{"formula": "In2Ga2SbAs3", "sg": "P3m1", "xc": "r²SCAN", "volume [Å³ per atom]": 27.2}
{"formula": "Zr2C", "sg": "P-31m", "xc": "rVV10", "volume [Å³ per atom]": 17.3}
{"formula": "GaAl2BN4", "sg": "I-4", "case": "at 3 gigapascals", "xc": "PET-OMat-S (machine-learned potential)", "volume [Å³ per atom]": 9.5}
{"formula": "FeRhCoSi", "sg": "F-43m", "xc": "rev-vdW-DF2", "volume [Å³ per atom]": 12.0}
{"formula": "ZnCuTeF", "sg": "P4/nmm", "xc": "r²SCAN", "volume [Å³ per atom]": 16.4}
{"formula": "BaPbGa2Al2Se8", "sg": "P422", "xc": "PET-MAD-S 1.6 (machine-learned potential)", "volume [Å³ per atom]": 28.0}
{"formula": "2H-WSe2", "sg": "P63/mmc", "case": "ε_[11-20] = -1%, uniaxial", "xc": "r2SCAN+D3(BJ)", "volume [Å³ per atom]": 20.4, "measured": "unstrained WSe2 (P63/mmc): volume = 20.26 Å³/atom (diffraction)"}
{"formula": "Y2InAl", "sg": "Amm2", "xc": "r²SCAN", "volume [Å³ per atom]": 26.9}